{"compound": "NbTaN2", "space_group": "Imm2, no. 44", "method": "PET-MAD-S 1.6 (machine-learned potential)", "Hill-averaged shear modulus G_H [GPa]": 226.2, "VRH-averaged elastic modulus E [GPa]": 539.6, "Poisson's ratio (Hill)": 0.193, "longitudinal wave speed c_L in a polycrystal [km s⁻¹]": 7.173, "polycrystalline transverse sound velocity [km s⁻¹]": 4.426, "elastic Debye temperature θ_D [K]": 656.6}
{"compound": "Pd2Ni2SiGe3", "space_group": "Pm", "method": "DFT-r2SCAN", "near-Fermi-level density of states (DOS, window half-width ≈ 0.2 eV) [states/eV per atom]": 0.284}
{"compound": "ScLa3C", "space_group": "Pm-3m, no. 221", "method": "LAK", "remark": "doubtful: it includes the strain energy of another functional's geometry", "formation energy [eV per atom]": 0.10}
{"compound": "PbHgMo4", "space_group": "C2/m, no. 12", "system": "pressure: 3 GPa", "method": "vdW-DF-C09", "atomic volume [Å3/atom]": 17.1}
{"compound": "GaAu4La2Sb", "space_group": "R-3m, no. 166", "method": "PW91", "near-Fermi-level density of states (DOS, window half-width ≈ 0.2 eV) [states/eV per atom]": 0.389}
{"compound": "Nb2RbO5", "space_group": "Cmmm, no. 65", "system": "(001) plane strained biaxially by -1.5%", "method": "rev-vdW-DF2", "near-Fermi-level density of states (DOS, window half-width ≈ 0.2 eV) [states/eV per atom]": 0.198, "E_strain [meV per atom]": 8.122, "mean in-plane stress σ_∥ (positive = tensile) [GPa]": -7.062}
{"compound": "scandium tantalate", "space_group": "Pc, no. 7", "method": "SCAN", "remark": "doubtful: it includes the strain energy of another functional's geometry", "formation energy [eV per atom]": -3.48}
{"compound": "L12 lanthanum tristannide", "space_group": "Pm-3m, no. 221", "system": "+1.5% uniaxial deformation along [001]", "method": "DFT (LDA)", "remark": "without LO-TO splitting", "top zone-centre optical mode [cm-1]": 149}
{"compound": "MoHfN2", "space_group": "P-3m1, no. 164", "method": "DFT-PBE", "atomic volume [Å3/atom]": 11.0}
{"compound": "Hf3S4Se2", "system": "2D form, -1% in-plane uniaxial strain perpendicular to the shortest lattice vector", "method": "DFT-PBE", "a [Å]": 3.694, "lattice parameter b [Å]": 18.93, "avg. NN distance r_NN [Å]": 2.568, "vertical height h between the lowest and highest atoms [Å]": 3.313, "min. Hf–1NN distance [Å]": 2.533, "maximum first-shell bond length around hafnium [Å]": 2.693}
{"compound": "AlBaSiH", "space_group": "P3m1, no. 156", "method": "vdW-DF-cx", "Hill-averaged shear modulus G_H [GPa]": 40.79, "VRH-averaged elastic modulus E [GPa]": 96.77, "single-crystal elastic constant C11 [GPa]": 132.8, "single-crystal elastic constant C12 [GPa]": 31.21, "single-crystal elastic constant C13 [GPa]": 25.16}
{"compound": "CsBr2F", "space_group": "P4/mmm, no. 123", "method": "DFT (LDA)", "static k value": 36.0}
{"compound": "face-centered cubic palladium", "method": "DFT-r2SCAN", "B_0 [GPa]": 187, "expt.": "bulk modulus 187 GPa (fcc, 298 K, annealed)"}
{"compound": "TaC", "space_group": "F-43m", "method": "DFT-r2SCAN", "remark": "doubtful: it includes the strain energy of another functional's geometry", "E − E_rocksalt [meV per atom]": 559.7}
{"compound": "HfTiC2", "space_group": "P-6m2", "method": "DFT-PBEsol", "near-Fermi-level density of states (DOS, window half-width ≈ 0.2 eV) [states/eV per atom]": 0.129}
{"compound": "Hg2Pt2O7", "space_group": "Fd-3m, no. 227", "system": "same cell size and shape as Ru2Hg2O7", "method": "DFT-PBE", "calculated band gap E_g [eV]": 0.00}
{"compound": "NbOBrI", "system": "2D form", "method": "rVV10", "EA [eV]": 4.70}
{"compound": "Sn3SiGe4", "space_group": "P3m1, no. 156", "system": "+1% uniaxial deformation along [0001]", "method": "PET-MAD-S 1.6 (machine-learned potential)", "E_strain [meV per atom]": 0.842, "axial stress under uniaxial loading (tensile positive) [GPa]": 0.959}
{"compound": "IrCo", "space_group": "R-3m", "system": "-1.6% biaxial strain in the (11-20) plane", "method": "DFT-PBE", "near-Fermi-level density of states (DOS, window half-width ≈ 0.4 eV) [states/eV per atom]": 1.246, "highest spin moment of any atom [μ_B]": 1.426}
{"compound": "rhenium ditelluride", "space_group": "P63/mmc, no. 194", "method": "DFT-HSE06", "calculated band gap E_g [eV]": 0.00}
{"compound": "Co5Ru", "space_group": "P-3m1, no. 164", "system": "(0001) plane strained biaxially by -2.4%", "method": "SevenNet-l3i5 (machine-learned potential)", "E_strain [meV per atom]": 18.78, "mean in-plane stress σ_∥ (positive = tensile) [GPa]": -10.79}
{"compound": "Ta2YLaO8", "space_group": "P2, no. 3", "system": "+0.8% uniaxial deformation along [001]", "method": "DFT-PBEsol", "E_strain [meV per atom]": 0.489, "axial stress under uniaxial loading (tensile positive) [GPa]": 1.659}
{"compound": "cubic ZrO2", "space_group": "Fm-3m", "method": "PBE0@PBE", "calculated minimum direct band gap [eV]": 6.346, "expt.": "ZrO2 (monoclinic, P21/c): smallest direct gap 5.3 eV (electron energy loss spectroscopy)"}
{"compound": "LiOH", "space_group": "R3m", "system": "-3% uniaxial strain along [0001]", "method": "DFT-PBE", "E_strain [meV per atom]": 2.104, "axial stress under uniaxial loading (tensile positive) [GPa]": -2.838}
{"compound": "ZnHg2Te3", "space_group": "C2, no. 5", "system": "-0.5% uniaxial deformation along [100]", "method": "DFT-PBE", "average electron effective mass [m0]": 0.23}
{"compound": "AlB2N3", "space_group": "Cmc21, no. 36", "system": "pressure: 16 GPa", "method": "HSE06@PBE", "calculated minimum direct band gap [eV]": 6.098}
{"compound": "Al2NiRu", "space_group": "P4/mmm, no. 123", "system": "-1.5% uniaxial deformation along [100]", "method": "DFT-PBEsol", "lowest zone-center optical phonon frequency (negative if imaginary) [cm-1]": 169.2}
{"compound": "tungsten mononitride", "space_group": "P63/mmc, no. 194", "method": "DFT-PBEsol", "near-Fermi-level density of states (DOS, window half-width ≈ 0.2 eV) [states/eV per atom]": 0.394}
{"compound": "WZrMoHfO8", "space_group": "P2, no. 3", "method": "DFT-HSE06", "highest spin moment of any atom [μ_B]": 2.486}
{"compound": "silica", "space_group": "Ima2, no. 46", "system": "(001) plane strained biaxially by -0.8%", "method": "DFT-PBEsol", "remark": "doubtful", "a [Å]": 9.744, "lattice parameter b [Å]": 8.575, "cell length c [Å]": 5.139, "relative change in the (001) interplanar spacing [%]": -0.014}
{"compound": "HfZrS2Se2", "system": "sheet, +1.5% biaxial strain in its plane", "method": "DFT-PBE", "avg. NN distance r_NN [Å]": 2.616, "vertical height h between the lowest and highest atoms [Å]": 3.192, "min. Zr–1NN distance [Å]": 2.593, "maximum first-shell bond length around zirconium [Å]": 2.720}
{"compound": "CuIn2", "space_group": "Fm-3m, no. 225", "system": "pressure: 20 GPa, input structure: I4/mmm", "method": "SCAN", "near-Fermi-level density of states (DOS, window half-width ≈ 0.2 eV) [states/eV per atom]": 0.238, "⟨v_F⟩ [10⁵ m/s]": 14.10, "enthalpy difference with respect to the Fm-3m structure [meV per atom]": 0.00}